compound	symmetry	case	experiment	functional	remark	result
Ca1 Mn2 P2	P-3m1, No. 164	under uniaxial strain of +1.5% in the [0001] direction, other dimensions fixed	Ca1 Mn2 P2 (P-3m1): ordered moment 4.2 μB (for Mn, give or take 0.5, at a low temperature, by neutron diffraction, on a single crystal)	HISS	-	largest atomic spin magnetic moment 4.578 μ_B
Br6 Ni1 Pt1	R-3, No. 148	-	-	optB86b-vdW	not the ground state	largest atomic spin magnetic moment 1.221 μ_B
TmBi2O4Br	P4/mmm	+1.5% biaxial strain in the (001) plane, other dimensions held	-	HISS	-	largest atomic spin magnetic moment 1.978 μ_B
manganese monotelluride	Cmc21, No. 36	biaxially strained by +2.4% in the (100) plane, cell otherwise fixed	unstrained MnTe (NiAs type, P63/mmc): ordered moment 5 μB (for Mn)	AM05+U	-	largest atomic spin magnetic moment 4.487 μ_B
Hg1 Mn3 Se1 Te3	P3m1, No. 156	lattice fixed to that of HgZn3SeTe3	-	r²SCAN	-	largest atomic spin magnetic moment 4.542 μ_B
TiBr2Cl	P1	-	-	r2SCAN+D3(BJ)	-	largest atomic spin magnetic moment 0.860 μ_B
Sc2 Se4 Ti1	Cmmm, No. 65	-	-	HISS	-	largest atomic spin magnetic moment 1.198 μ_B
Cs1 Nd1 O2	R-3m, No. 166	-	-	PBEsol	-	largest atomic spin magnetic moment 2.833 μ_B
Ca1 Fe1 O1 S1	P21, No. 4	(100) plane strained biaxially by -1.2%	-	HISS	-	largest atomic spin magnetic moment 3.354 μ_B; strain-induced change in total energy 2.390 meV per atom; average in-plane normal stress (+ tensile, − compressive) -1.792 GPa
Cs2PuBr5Cl	Cm	-	-	HSE06	-	largest atomic spin magnetic moment 4.339 μ_B
BaMn2As2O	P4/mmm	-	-	HSE06	-	largest atomic spin magnetic moment 4.116 μ_B
manganese fluorotitanate	Fm-3m, No. 225	[111] axis strained uniaxially by -1%	-	PBEsol+U	-	largest atomic spin magnetic moment 4.247 μ_B; strain-induced change in total energy 0.111 meV per atom; uniaxial normal stress (compression negative) -0.210 GPa
Mg2 Ni1 O3	Immm, No. 71	-	-	r²SCAN	-	largest atomic spin magnetic moment 1.636 μ_B
Ba2 Bi1 O6 Os1	R-3, No. 148	under uniaxial strain of +1.5% in the [1-100] direction, other dimensions fixed	-	SOGGA	not the ground state	largest atomic spin magnetic moment 1.977 μ_B; strain-induced change in total energy 1.668 meV per atom; uniaxial normal stress (compression negative) 2.838 GPa
BaCu3O4	Cmmm	+4.5% uniaxial strain along [001]	-	r²SCAN	-	largest atomic spin magnetic moment 0.566 μ_B; strain-induced change in total energy 5.779 meV per atom; uniaxial normal stress (compression negative) 2.719 GPa
I4 Mg1 V1	R-3m, No. 166	[11-20] axis strained uniaxially by +1.2%	-	HSE06+D3(BJ)	-	largest atomic spin magnetic moment 2.821 μ_B; strain-induced change in total energy 0.733 meV per atom; uniaxial normal stress (compression negative) 0.620 GPa
B2 Fe1 In1 O6	R-3, No. 148	-	-	DSH	not the ground state	largest atomic spin magnetic moment 4.434 μ_B
Ga3 In1 Sb5 Ti1	R3m, No. 160	-	-	HSE06	-	largest atomic spin magnetic moment 1.078 μ_B
ScSbMn2O6	R3	-	ordered moment 4.62 μB (for Mn, 4 K, neutron powder diffraction)	HSE06	not the ground state	largest atomic spin magnetic moment 4.387 μ_B
Mg1 O3 V1	Cmcm, No. 63	(100) plane strained biaxially by -0.8%	-	HSE06	-	largest atomic spin magnetic moment 0.780 μ_B; strain-induced change in total energy 1.595 meV per atom; average in-plane normal stress (+ tensile, − compressive) -2.329 GPa
PbRuTeO6	P312	at 10 GPa	-	vdW-DF2	-	largest atomic spin magnetic moment 1.379 μ_B
Ba2 O6 Ru1 Tl1	Fm-3m, No. 225	lattice fixed to that of Ba2RuAlO6	-	LDA	-	largest atomic spin magnetic moment 1.661 μ_B
Au1 Cr1 S2	R-3m, No. 166	(10-10) plane strained biaxially by -1%	-	mBEEF	-	largest atomic spin magnetic moment 3.061 μ_B
Cr1 F6 Ge1 In1	P3, No. 143	[11-20] axis strained uniaxially by +1.5%	-	rVV10	-	largest atomic spin magnetic moment 2.472 μ_B; strain-induced change in total energy 0.451 meV per atom; uniaxial normal stress (compression negative) 0.586 GPa
Cu1 Gd1 O1 Se1	P4/nmm, No. 129	-	-	PBEsol+SOC	-	largest atomic spin magnetic moment 6.720 μ_B; maximum absolute m_orb over all atomic sites 0.027 μ_B
Co4 Gd1 La1 Lu2 Si4	Imm2, No. 44	-	-	HSE06	doubtful: it relaxed to a cell whose proportions differ from the given one's by over 8%	largest atomic spin magnetic moment 7.130 μ_B; alloy formation enthalpy from the Imma parent compounds LaLuCo2Si2 and GdLuCo2Si2 3.956 meV per atom
Au2 Ti3 W1	P4/mmm, No. 123	-	-	WC	doubtful	largest atomic spin magnetic moment 0.634 μ_B
Ca4 Cd1 Cu1 O6	C2/m, No. 12	-	-	PBEsol+SOC	-	largest atomic spin magnetic moment 0.473 μ_B; maximum absolute m_orb over all atomic sites 0.021 μ_B
F6 Fe1 Sc1	R-3, No. 148	-	-	r²SCAN	-	largest atomic spin magnetic moment 4.201 μ_B
cerium oxyselenide	P-3m1, No. 164	-	-	HSE06	-	largest atomic spin magnetic moment 0.913 μ_B
TiNiGe	P-6m2	on the lattice of TiIrGe	-	r²SCAN	doubtful	largest atomic spin magnetic moment 0.133 μ_B
Ba2 O9 V3	P21, No. 4	(001) plane strained biaxially by +0.5%	-	HSE12	-	largest atomic spin magnetic moment 0.788 μ_B; strain-induced change in total energy 0.265 meV per atom; average in-plane normal stress (+ tensile, − compressive) 0.568 GPa